Calculated properties

| Formula | Space group | Case | Method | Remark | Ionization potential (IP) [eV] | lab value |
|---|---|---|---|---|---|---|
| MgMnZn₂Cl₈ (magnesium manganese zinc chloride) | - | 2D sheet | PBE0 | - | 8.37 | - |
| 3R-MoS2 | R3m | sheet, 5 layers | r2SCAN | doubtful | 5.47 | MoS2 (2H monolayer, P63/mmc): ionisation energy = 6.02 eV (monolayer, UPS) |
| Ge2SeTe | Cm | (010) surface, 6.1 Å film | r2SCAN | - | 5.22 | - |
| ordered In₀.₅Ga₀.₅S | No. 160 | 2D sheet, 2L | PBE+D3(BJ) | doubtful | 6.32 | - |
| Ga₃AlIn₂N₆ (gallium aluminum indium nitride) | No. 157 | (101̄0) facet, d_slab = 4.9 Å | optB88-vdW | - | 5.26 | - |
| InGaO₃ (indium gallium oxide) | No. 148 | (0001) facet, d_slab = 9.4 Å | LDA | - | 6.86 | - |
| HfZrO4 | P21 | (001) surface, 5.3 Å film | PBEsol | - | 3.79 | - |
| (112̄0) wurtzite cadmium monosulfide surface | No. 186 | d_slab = 8.3 Å | PBEsol+D3 | - | 6.08 | CdS (P63mc): ionisation energy = 7.26 eV (photoemission) |
| GaAl₂P₃ (gallium aluminum phosphide) | No. 44 | (010) facet, d_slab = 17.4 Å | PBEsol | - | 5.53 | - |
| 2H β-gallium monoselenide | - | 2D sheet, 3L | r²SCAN+D3(BJ) | - | 5.58 | GaSe (phase not stated): ionisation energy = 5.4 eV |
| Sr2CN2Cl2 | C2/m | (010) surface, 6.3 Å film | HSE06@PBE | - | 5.38 | - |
| (100) tetragonal zirconium(IV) oxide surface | - | d_slab = 9.0 Å | r2SCAN | - | 5.34 | - |
| (112̄0) ordered Ga₀.₆Al₀.₄As surface | No. 160 | d_slab = 4.0 Å | PBEsol | - | 5.39 | - |
| β-Ga2Se3 | Cc | (010) surface, 11.7 Å film | PBE | - | 5.36 | - |
| (110) cubic indium mononitride surface | - | d_slab = 7.1 Å | PBEsol | - | 5.36 | - |
| B₃P₂N | - | 2D sheet | PBE | - | 4.51 | - |
| (001) monoclinic hafnium(IV) oxide surface | - | d_slab = 5.2 Å | PBE | doubtful: the cells may differ in a second way, such as a distortion that only some of them made, so their differences needn't come from the stated change | 7.12 | - |
| (001) ordered K₀.₈Na₀.₂Cl surface | No. 87 | d_slab = 9.2 Å | PBEsol | - | 6.26 | - |
| ordered BiSbSe₀.₅Te₂S₀.₅ | - | 2D sheet | r²SCAN+D3(BJ) | doubtful | 5.68 | - |
| InScO3 | C2/m | (100) surface, 23.0 Å film | PBEsol | - | 6.20 | - |
| (111) antifluorite disodium telluride surface | - | d_slab = 16.4 Å | LDA | - | 4.31 | - |
| (0001) hexagonal trisodium phosphide surface | - | d_slab = 4.4 Å | r2SCAN | - | 2.58 | - |
| Hf₂ZrSeS₅ | - | 2D sheet | PBEsol | - | 6.04 | - |
| (110) dimagnesium silicide surface | No. 225 | d_slab = 11.2 Å | r²SCAN+D3(BJ) | - | 4.08 | - |
| rucklidgeite (PbBi2Te4) | R-3m | sheet, 2 layers | r2SCAN | - | 5.16 | - |
| dibismuth tritelluride | No. 166 | 2D sheet, 1-layer | LDA | - | 5.59 | Bi2Te3 (R-3m): ionisation energy = 5.3 eV (photoemission threshold) |
| ordered Sb₂S₁.₅Te₁.₅ | - | 2D sheet | r2SCAN | doubtful | 5.17 | - |
| (110) calcium fluoride hydride surface | No. 216 | d_slab = 7.7 Å | HSE06@PBE | - | 5.78 | - |
| Cs₂RbI₃ (cesium rubidium iodide) | No. 139 | (110) facet, d_slab = 11.3 Å | PBE+D3 | - | 5.23 | - |
| CdSnTe3 | R3m | (11-20) surface, 8.8 Å film | PBEsol | - | 4.74 | - |
| ordered In₀.₅Al₀.₅Se₀.₅Te₀.₅ | No. 156 | 2D sheet, 2L | PBE0@PBE | doubtful | 5.41 | - |
| (001) aluminium orthophosphate surface | No. 4 | d_slab = 4.5 Å | PBE | - | 8.23 | - |